Calculated properties

* LaRhGa2Si (space group Imm2): r2SCAN meta-GGA (remark: metallic, and in good metals electrons carry most of the heat) bulk over shear modulus 2.65, longitudinal sound speed 4.74 km/s, transverse sound speed 2.37 km/s, mean sound speed 2.66 km/s, Debye temperature 299 K, minimum lattice thermal conductivity 0.75 W/(m K)
* La3Pd7Au2 (space group R-3m, rhombohedral): r2SCAN meta-GGA mean Bader basin volume (La) 21.2 Å³, mean Bader basin volume (Pd) 18.8 Å³, mean Bader basin volume (Au) 20.5 Å³
* SrAu6Ga (space group R-3m, rhombohedral): r2SCAN meta-GGA field gradient Vzz (Sr) -6.03 ×10²¹ V/m², field gradient's asymmetry (Sr) 0.00, quadrupole coupling size (Sr) 44.5 MHz, highest NQR line (Sr) 7.41 MHz, field gradient Vzz (Ga) 15.8 ×10²¹ V/m², field gradient's asymmetry (Ga) 0.00
* KNiCoCl6 (space group P312): r2SCAN+U+rVV10 electrons per atom (filled shells, K 3p) 6.0, band centre from the valence band top (filled shells, K 3p) -11.60 eV, electrons per atom (filled shells, Ni 3d) 8.3, band centre from the valence band top (filled shells, Ni 3d) -2.85 eV, electrons per atom (filled shells, Co 3d) 7.3, band centre from the valence band top (filled shells, Co 3d) -2.53 eV
* BiAlBr6 (space group P-1): r2SCAN+rVV10 elastic constant (C44) 8.1 GPa, elastic constant (C55) 6.1 GPa, elastic constant (C66) 5.3 GPa, elastic constant (C14) -0.3 GPa, elastic constant (C15) 0.3 GPa, elastic constant (C16) -2.3 GPa
* Mn2Pd8P (space group Immm, orthorhombic): r2SCAN meta-GGA mean Bader charge (Mn) 0.95 e, mean Bader charge (Pd) -0.26 e, mean Bader charge (P) 0.18 e
* LiInUBr6 (space group P-31c): HSE06 hybrid DFT calculated band gap 2.1 eV
* BaLa4Au5 (space group P4/mmm, tetragonal): r2SCAN meta-GGA states at the Fermi level per eV per atom of its element (Ba 5d) 0.83, states at the Fermi level per eV per atom of its element (La 5d) 0.93, states at the Fermi level per eV per atom of its element (La 4f) 0.14, states at the Fermi level per eV per atom of its element (Au 5d) 0.089
* HfZrAu6 (space group Pmm2, orthorhombic): r2SCAN meta-GGA nearest neighbours (Au–Au) 2.85 Å, nearest neighbours (Hf–Au) 2.88 Å, nearest neighbours (Zr–Au) 2.88 Å
* Rb2MoF7 (space group Pmn21, orthorhombic): r2SCAN+U shifted to the HSE06 gap refractive index at 589 nm (along a) 1.56, refractive index at 589 nm (along b) 1.56, refractive index at 589 nm (along c) 1.53
* SnNb3S6 (space group P6322, hexagonal): r2SCAN meta-GGA unscreened plasma energy of free electrons 2.26 eV, least unscreened plasma energy over polarisations 0.72 eV, lowest plasmon 0.82 eV, width of clear window above plasmon 0.70 eV, sunlight absorbed by an opaque piece 65 %, daylight through a 10 nm film 38 %
* C13H18BrNO2 (space group P21, monoclinic): HSE06 hybrid DFT calculated least direct gap 5.27 eV, calculated band gap with spin-orbit coupling 5.19 eV
* Nb3WMo4 (space group P4/mmm, tetragonal): r2SCAN meta-GGA mean Bader charge (Nb) 0.64 e, mean Bader charge (W) -0.31 e, mean Bader charge (Mo) -0.40 e
* RhPt3Sb8 (space group R-3, rhombohedral): r2SCAN meta-GGA states at Fermi level with spin-orbit coupling 0.29 per eV per atom
* Ba2AuGaTe5 (space group Cmc21, orthorhombic): r2SCAN+rVV10 electrons per atom (filled shells, Ga 4p) 2.0, electrons per atom (filled shells, Te 5s) 1.8, band centre from the Fermi level (filled shells, Te 5s) -11.46 eV, electrons per atom (filled shells, Te 5p) 4.7, band centre from the Fermi level (filled shells, Te 5p) -2.90 eV
* Ag2PbP2O7 (space group P-1): r2SCAN meta-GGA elastic constant (C45) 3.5 GPa, elastic constant (C46) 5.2 GPa, elastic constant (C56) 5.5 GPa
* YRhIrGe2 (space group I-4m2, tetragonal): r2SCAN meta-GGA nearest neighbours (Ir–Ge) 2.45 Å, nearest neighbours (Rh–Ge) 2.45 Å, nearest neighbours (Y–Ge) 3.17 Å
* BiSbTe3 (space group P2/m, monoclinic): r2SCAN+rVV10 hole density of states mass 0.17 m_e, effective density of valence states at 300 K 1.8e+18 per cm³, distance to the next valence band 0.94 eV
* PtAu2Ga6 (space group Immm, orthorhombic): r2SCAN meta-GGA mean Bader basin volume (Pt) 23.9 Å³, mean Bader basin volume (Au) 24.5 Å³, mean Bader basin volume (Ga) 15.4 Å³
* TlIn3Br8 (space group C2/m, monoclinic): HSE06 hybrid DFT calculated least direct gap 3.35 eV, calculated band gap with spin-orbit coupling 3.30 eV, calculated least direct gap with spin-orbit coupling 3.31 eV
* La2CuSi2 (space group C2/m, monoclinic): r2SCAN meta-GGA shear modulus 42.9 GPa, Young's modulus 103 GPa, Poisson ratio 0.20, density 5.73 g/cm³, hydrostatic bulk modulus 55.0 GPa, universal anisotropy index 0.55
* L12 PuPt3: r2SCAN meta-GGA reflectance (450 nm) 58 %, reflectance (550 nm) 58 %, reflectance (633 nm) 55 %, reflectance (650 nm) 54 %
* ScFeRh2 (space group Fm-3m, cubic): r2SCAN meta-GGA colour CIELAB (L*) 78, colour CIELAB (a*) 2, colour CIELAB (b*) 1, colour CIELAB (C*) 2
* Ca4RuO6 (space group R-3c, rhombohedral): r2SCAN meta-GGA mean spins with what they induce (Ru) 2 μB
* Ba2CdReO6 (space group Fm-3m): r2SCAN meta-GGA magnetisation 0.080 T [lab value: Ba2CdReO6 (I4/m): saturation moment per atom 0.021 μB (polycrystal, 2 K, magnetometry at 7 T)]
* Ni3AuSi6 (space group R-3m, rhombohedral): r2SCAN meta-GGA states at the Fermi level 0.15 per eV per atom
* Sr4Ga3Sn (space group Pmm2, orthorhombic), Sn-119 Mossbauer data: r2SCAN meta-GGA isomer shift against CaSnO3 or SnO2 (Sn) 1.90 mm/s, quadrupole splitting (Sn) 0.69 mm/s, field gradient Vzz (Sn) -7.77 ×10²¹ V/m², field gradient's asymmetry (Sn) 0.69
* C7H8AgN5O3 (space group P-1, triclinic): r2SCAN+rVV10 shifted to the HSE06 gap refractive index at long wavelengths 1.81, electronic permittivity 3.29, refractive index at 589 nm 1.86, birefringence at long wavelengths 0.333, birefringence at 589 nm 0.368, Abbe number 25
* Fe2SeS (space group P4mm, tetragonal): r2SCAN+rVV10 mean electron effective mass 1.90 electron masses
* Ca3Ni3Cu (space group Cmcm, orthorhombic): r2SCAN meta-GGA absorption of a small sphere in water (400 to 700 nm) 20 μm²/μm³, absorption of a small sphere in water (700 to 1350 nm) 6.5 μm²/μm³
* TaFeSi (space group P21/m, monoclinic): r2SCAN meta-GGA formation energy -0.5 eV per atom
* RbTlSe5 (space group Cm, monoclinic): r2SCAN+rVV10 energy above hull 17 meV/atom, cohesive energy 2.83 eV/atom, density 5.62 g/cm³, formation energy with spin-orbit coupling -0.428 eV/atom